C4H6LiN3O6 (P-1): calculated and measured properties

Volume. Calculations give 8.75 Å³/atom with r²SCAN+rVV10. Experiment gives 9.40 Å³/atom (293 K, diffraction) and 9.56 Å³/atom (298 K, diffraction).